Computed values

MnAs2Te4 (space group R-3m, no. 166) by r2SCAN+rVV10 → crystallographic density D_x 5.92 g/cm^3, ΔE vs. competing phases 55 meV atom⁻¹, atomization energy per atom 2.92 eV/atom
Li15Mn4O(PO4)3P4(001) surface (space group P-42m, no. 111) by DFT (r2SCAN) (remark: perhaps lowered by a distortion) → E_surf 1.49 J/m^2
Sr7Tc9O27 (space group P-31m, no. 162) by DFT (r2SCAN) → incompressibility 197 GPa
Y11Ta5O28 (space group C2/m, no. 12) by DFT (r2SCAN) (remark: not an altermagnet) → current spin polarization P (maximized over direction) 0.00 %, largest altermagnetic band splitting 0.00 eV, mean altermagnetic spin-splitting energy ⟨ΔE⟩ 0.000 eV
FeNi3Al2 (space group P-3m1) by DFT (r2SCAN) → formation energy from the elements -0.46 eV/atom
MgMnV(PO4)2F2 (space group P-1, no. 2) by r2SCAN+U → crystallographic density D_x 3.34 g/cm^3, ΔE vs. competing phases 50 meV atom⁻¹
CaPdO2 (space group C2/m, no. 12) by DFT (r2SCAN) → calculated bandgap 1.18 eV
Sr9LaNi5O20 (space group I4) by r2SCAN+U → formation energy from the elements -2.29 eV/atom
GdNiO3 (space group Pnma) by DFT (r2SCAN) (remark: the magnetic order is undecided) → net spin moment 1.60 μB per atom [experimental value: saturation moment per atom 1.5 μB (powder, in a saturating field, 2 K, magnetization to 14 T)]
Ba2RuO6 (space group Imm2, no. 44) by DFT (r2SCAN) → formation energy from the elements -1.88 eV/atom
Ba4CuN3 (space group C2/m) by DFT (r2SCAN) → formation energy from the elements -0.51 eV/atom
Cu3Zn3In (space group P-3m1) by DFT (r2SCAN) → average volume per atom 14.2 Å^3/atom
delafossite CuGaO2 (space group R-3m) by r2SCAN+rVV10 → average volume per atom 10.8 Å^3/atom [experimental value: volume 11.32 Å³/atom (diffraction)]
zinc-blende MgTe by DFT (r2SCAN) → net spin moment 0.00 μB per atom
NaTa2Se (space group P4/nmm, no. 129), spin-restricted by DFT (r2SCAN) → incompressibility 56 GPa
Pt3AlO2 (space group P-3m1, no. 164) by DFT (r2SCAN) (remark: the magnetic order is undecided) → maximum local magnetic moment 0.28 Bohr magnetons, magnetization 0.07 T, unsigned degree of spin polarisation at E_F 21 %, magnetic energy difference ΔE = E_other − E_FM (lowest-energy other order) 0.0 meV per magnetic atom